Simulation summary

Cd4Zn2Se5Te in P3m1 (at 1 GPa) was studied in r²SCAN (remark: without LO-TO splitting), where its maximum zone-center phonon frequency (no LO-TO splitting) equals 228 cm^-1.
Within r²SCAN+D3(BJ), rhombohedral InGa3Te2Se2 in R3m, #160 (remark: without LO-TO splitting) is found to have a maximum zone-center phonon frequency (no LO-TO splitting) of 290 cm^-1.
Within HSE, monoclinic Ba3SrPb2S8 in C2, #5 (remark: without LO-TO splitting) is found to have a maximum zone-center phonon frequency (no LO-TO splitting) of 321 cm^-1.
orthorhombic NiSi (nickel monosilicide) in Pmmn, #59 (using the NiAl cell parameters) was studied in r²SCAN (remark: without LO-TO splitting), where its maximum zone-center phonon frequency (no LO-TO splitting) equals 307 cm^-1. When NiSi (Pnma) is measured, the highest zone-centre phonon is 398 cm⁻¹ (film, Raman scattering at room temperature).